Computed values

cementite-type Pd$_3$P, axes c < a < b by r2SCAN meta-GGA => cell length a 6.019 Å, lattice parameter b 7.463 Å, unit-cell edge length c 5.219 Å; vs experimental value: a = 5.971, b = 7.445, c = 5.166 Å (diffraction, on the paper's own axes)